{"formula": "hexagonal MoS₄V", "sg": "P6̄m2", "case": "Cl dopant on a S site (Cl_S) (next to 3 Mo), 1 in 16", "xc": "PBE+D3(BJ)", "lattice constant a [Å]": 3.137, "lattice constant c [Å]": 11.70, "mean distance from the doped site to its 3 nearest neighbours [Å]": 2.453, "change in volume per atom [%]": -1.391}
{"formula": "TaNbN2", "sg": "P-6m2", "xc": "r²SCAN", "lattice constant a [Å]": 2.960, "lattice constant c [Å]": 5.601}
{"formula": "K2TiWO6", "sg": "Amm2", "case": "N substituting for O (next to 1 W), 1 in 18", "xc": "PBEsol", "lattice constant a [Å]": 7.841, "lattice constant b [Å]": 5.580, "lattice constant c [Å]": 5.592, "mean distance from the doped site to its nearest neighbour [Å]": 1.790, "change in volume per atom [%]": -0.584}
{"formula": "NiAu3", "sg": "C2/m", "xc": "LDA", "lattice constant a [Å]": 4.854, "lattice constant b [Å]": 2.817, "lattice constant c [Å]": 8.977, "density [g/cm³]": 17.88, "mean distance to the nearest neighbour [Å]": 2.643, "mean distance from Au to its 12 nearest neighbours [Å]": 2.800}
{"formula": "η2-AlCu", "sg": "C2/m", "case": "In substituting for Al (next to 5 Al and 6 Cu), 1 in 15", "xc": "PBE", "lattice constant a [Å]": 12.18, "lattice constant b [Å]": 4.118, "lattice constant c [Å]": 6.985, "mean distance from the doped site to its 11 nearest neighbours [Å]": 2.835, "change in volume per atom [%]": 1.719}
{"formula": "HfTiN2", "sg": "P4/mmm", "case": "As substituting for N (next to 4 Hf and 2 Ti), 5% As", "xc": "PBEsol", "lattice constant a [Å]": 3.144, "lattice constant c [Å]": 4.395, "mean distance from the doped site to its 6 nearest neighbours [Å]": 2.405, "change in volume per atom [%]": 3.772}
{"formula": "tetragonal NiSi₂Ti", "sg": "P4/mmm", "xc": "PBEsol", "lattice constant a [Å]": 3.769, "lattice constant c [Å]": 3.500}
{"formula": "GaN", "case": "Cd dopant on a Ga site (Cd_Ga), under +4.5% of biaxial strain in the (0001) plane, 1 in 18", "xc": "PBE", "lattice constant a [Å]": 3.364, "lattice constant c [Å]": 5.181, "mean distance from the doped site to its 4 nearest neighbours [Å]": 2.245, "change in volume per atom [%]": 0.698}
{"formula": "Au2O", "sg": "Pn-3m", "xc": "r²SCAN", "lattice constant a [Å]": 4.732}
{"formula": "Te₄TiV", "case": "Bi dopant on a Te site (Bi_Te) (next to 1 Ti and 2 V) in a sheet, 1 in 24", "xc": "PBEsol", "lattice constant a [Å]": 3.579, "lattice constant b [Å]": 6.194, "height between the outermost atoms [Å]": 3.699, "mean distance from the doped site to its 3 nearest neighbours [Å]": 2.895, "change in area per atom [%]": -0.595}
{"formula": "orthorhombic MoSeTe", "sg": "Pmma", "xc": "PBE+D3(BJ)", "lattice constant a [Å]": 13.33, "lattice constant b [Å]": 3.390, "lattice constant c [Å]": 5.848, "density [g/cm³]": 7.605, "mean distance to the nearest neighbour [Å]": 2.589, "mean spacing of the layers [Å]": 6.663}
{"formula": "BiSb3Se3Te3", "sg": "Cm", "case": "As substituting for Se (next to 3 Sb), 1 in 9", "xc": "PBE+D3(BJ)", "lattice constant a [Å]": 7.144, "lattice constant b [Å]": 4.181, "lattice constant c [Å]": 19.56, "mean distance from the doped site to its 3 nearest neighbours [Å]": 2.778, "change in volume per atom [%]": -1.129}
{"formula": "tetragonal Cr₂CuSe₄", "sg": "I4₁/amd", "xc": "LDA", "lattice constant a [Å]": 7.136, "lattice constant c [Å]": 10.10}
{"formula": "rhombohedral Cl₂CsI", "sg": "R3̄m", "observed": "a = 6.326, c = 12.212 Å (diffraction), density 3.86 g/cm³", "xc": "LDA", "lattice constant a [Å]": 6.016, "lattice constant c [Å]": 12.02, "density [g/cm³]": 4.372, "mean distance to the nearest neighbour [Å]": 2.766, "shortest distance between two atoms [Å]": 2.527}
{"formula": "orthorhombic ordered AlTa₀.₂₅Nb₀.₇₅O₄", "sg": "Immm", "case": "Ge dopant on an Al site (Ge_Al) (site 1 of 2), 1 in 4", "xc": "r²SCAN", "lattice constant a [Å]": 6.421, "lattice constant b [Å]": 6.541, "lattice constant c [Å]": 11.86, "mean distance from the doped site to its 6 nearest neighbours [Å]": 1.910, "change in volume per atom [%]": 0.601}
{"formula": "In2TeSe", "sg": "Cm", "xc": "PBE+D3(BJ)", "lattice constant a [Å]": 17.33, "lattice constant b [Å]": 4.184, "lattice constant c [Å]": 7.238, "density [g/cm³]": 5.588, "mean distance to the nearest neighbour [Å]": 2.715, "β of the conventional cell [°]": 98.82}
{"formula": "orthorhombic MoN₂Ta", "sg": "Pmm2", "xc": "r²SCAN", "lattice constant a [Å]": 2.867, "lattice constant b [Å]": 2.908, "lattice constant c [Å]": 5.029}
{"formula": "matlockite ClFPb", "observed": "a = 4.106, c = 7.23 Å (diffraction)", "xc": "PBE", "lattice constant a [Å]": 4.143, "lattice constant c [Å]": 7.370}
{"formula": "NiCdSn2", "sg": "P-3m1", "xc": "PBEsol", "lattice constant a [Å]": 4.210, "lattice constant c [Å]": 5.383, "density [g/cm³]": 8.210, "mean distance to the nearest neighbour [Å]": 2.639, "shortest distance between two atoms [Å]": 2.622}
{"formula": "monoclinic ordered W₀.₅Mo₁.₅PtAg", "sg": "Pm", "case": "Mg dopant on an Ag site (Mg_Ag) (next to 2 Ag, 6 Mo and 4 Pt), 12.5% Mg", "xc": "PBEsol", "lattice constant a [Å]": 5.564, "lattice constant b [Å]": 4.500, "lattice constant c [Å]": 5.591, "mean distance from the doped site to its 12 nearest neighbours [Å]": 2.793, "change in volume per atom [%]": 0.077}
{"formula": "Li2CuP", "sg": "P63/mmc", "case": "Mg substituting for Li, 1 in 16", "xc": "r²SCAN", "lattice constant a [Å]": 4.008, "lattice constant c [Å]": 7.731, "mean distance from the doped site to its 11 nearest neighbours [Å]": 2.694, "change in volume per atom [%]": 0.617}
{"formula": "orthorhombic Li₂O₅Si₂", "sg": "Ccc2", "observed": "a = 5.807, b = 14.582, c = 4.773 Å (orthorhombic, diffraction, on the paper's own axes), density 2.454 g/cm³ (orthorhombic)", "xc": "LDA", "lattice constant a [Å]": 5.748, "lattice constant b [Å]": 14.55, "lattice constant c [Å]": 4.736, "density [g/cm³]": 2.517, "mean distance to the nearest neighbour [Å]": 1.672, "mean distance from Si to its 4 nearest neighbours [Å]": 1.627}
{"formula": "MoSTe", "case": "2D sheet", "xc": "PBEsol", "lattice constant a [Å]": 3.317, "lattice constant b [Å]": 17.08, "mean distance to the nearest neighbour [Å]": 2.486, "height between the outermost atoms [Å]": 3.822, "mean distance from S to its 3 nearest neighbours [Å]": 2.401}
{"formula": "trigonal Al₃O₁₄Si₂Sr₃Ta", "sg": "P321", "xc": "PBEsol", "lattice constant a [Å]": 8.199, "lattice constant c [Å]": 5.004}